How well do first-principles methods describe (H3O)2C2O2N8 (C2/m)?

Volume: experiment: 9.45 Å³/atom (173 K, diffraction) | calculated: r2SCAN+rVV10 8.56 Å³/atom